DFT results

PET-OMat-S (machine-learned potential) predicts that NaMgVO4 (sodium magnesium vanadium oxide) [Cmcm] (remark: without LO-TO splitting) has a highest-frequency Γ mode without LO–TO splitting of 899 cm⁻¹. MS2 gives cubic strontium titanate [Pm-3m] a theoretical VBM–CBM gap of 2.26 eV. In the lab, it shows a band gap of 3.2 eV (powder, photoelectrochemical photocurrent spectrum). MACE-MPA-0 (machine-learned potential) gives YLaAl2O6 (yttrium lanthanum aluminum oxide) [P-3m1] (with the lattice vectors of YLuAl2O6) an incompressibility of 215 GPa. PET-MAD-S 1.6 (machine-learned potential) predicts that Al3AsSb2 [Imm2] has a Debye temperature from elastic constants of 307.1 K. DFT-PBE gives AlBi2FeO6 [R3] (remark: doubtful) a directional harmonic mean hole mass ⟨1/mh*⟩⁻¹ of 4.685 mₑ. DFT-PBE gives wurtzite zinc sulfide (-2% isotropic strain within the (0001) plane) (remark: without LO-TO splitting) a highest-frequency Γ mode without LO–TO splitting of 328 cm⁻¹. As measured, unstrained ZnS (F-43m) has a highest zone-centre phonon of 278 cm⁻¹ (at 16 K, by Raman scattering). hybrid DFT (HSE06) gives TiO2-II [Pbcn] a theoretical VBM–CBM gap of 4.03 eV. When TiO2 (Pbcn) is measured, the band gap is 3.18 eV (powder, nanostructure, valence-loss EELS and UV-VIS diffuse reflectance). GFN1-xTB (tight binding) gives Ga4PAs3 [R3m] an atomic volume of 23.6 Å³ per atom.